First-principles data

We ran PET-OMat-S (machine-learned potential) on ordered Mg0.75Zn0.25O [Pm-3m] (-1% isotropic strain within the (001) plane) and found that its volume is 9.7 Å³ per atom.

When beta-NaS [P63/mmc] (-0.5% biaxial strain in the (0001) plane) is calculated with PBE, the volume is 22.7 Å³ per atom. When unstrained NaS (R-3m) is measured, the volume is 26.23 Å³/atom (diffraction).